| compound | space group | case | experiment | method | mean atomic volume [Å³/atom] |
|---|---|---|---|---|---|
| Mg₃Sn₂O₇ | Cmc2₁, #36 | - | - | DFT (PBEsol) | 11 |
| MnP-type chromium monophosphide | - | - | volume 12.47 Å³/atom (diffraction) | r2SCAN meta-GGA | 12 |
| Mg₂AsBr | R-3m, #166 | +1% biaxial strain parallel to (10-10) | - | DFT-LDA | 22 |
| VTiGe2 | P-6m2 | - | - | DFT (PBEsol) | 15 |
| InGa₂N₃ | P3m1, #156 | - | - | GFN1-xTB (tight binding) | 14 |
| CdPbS₂ | P4/mmm, #123 | at p = 4 GPa | - | DFT (PBE) | 23 |
| layered perovskite K₂MgF₄ | - | - | - | MACE-MPA-0 (machine-learned potential) | 16 |
| Zn₂SbBr | P3m1, #156 | - | - | DFT-LDA | 27 |
| NaCl-type sodium iodide | - | at p = 3 GPa | NaI (Fm-3m) at ambient pressure: volume 33.90 Å³/atom (diffraction) | r2SCAN meta-GGA | 29 |
| Mg₂CdWTe₆ | I4/m, #87 | - | - | DFT (PBEsol) | 29 |
| gamma′-Cu₃Al | - | -0.5% biaxial strain parallel to (010) | - | DFT (PBE) | 12 |
| W₃MoS₄Te₄ | Pm, #6 | uniaxial strain ε = +3% along [010] | - | r2SCAN+D3(BJ) | 22 |